Simulation summary

Task: estimate the N12-SX result for As2 Ga3 In2 P3 (space group R3m).
Answer: calculated minimum direct band gap 1.112 eV

Task: estimate the r²SCAN+D3(BJ) result for CsBH4 (space group F-43m).
Answer: E$_f$ -0.47 eV/atom
In the lab, CsBH4 (Fm-3m) shows a formation enthalpy of -264 kJ/mol (298 K).

Q: What does MACE-MPA-0+D3(BJ) (machine-learned potential) give for Lu1 O1 P1 Zn1 (space group R$\bar{3}$m) (remark: without LO-TO splitting)?
A: The highest optical phonon frequency at Γ is 477 cm-1.

Task: estimate the HSE result for In2 Li1 Ru1 (space group Fm$\bar{3}$m).
Answer: volume 16.8 Å^3/atom
In the lab, it shows a volume of 16.69 Å³/atom (diffraction).

Q: What does r²SCAN+D3(BJ) give for Br7 Ca2 I1 Pb2 (space group Cm)?
A: The calculated minimum direct band gap is 3.636 eV.

Task: estimate the GGA-PBEsol result for Bi1 Er2 S2 (space group I4/mmm) (remark: doubtful).
Answer: density of states N(E) averaged over approximately E$_F$ ± 0.2 eV 3.257 states/eV per atom

Task: estimate the GAM result for IrGaS (space group Pmn21).
Answer: E$_f$ -0.19 eV/atom

Q: What does r²SCAN give for H4 La4 S2 Se1 Te1 (space group C2/m) ((001) in-plane biaxial strain of +0.8%) (remark: without LO-TO splitting)?
A: The highest optical phonon frequency at Γ is 1060 cm-1.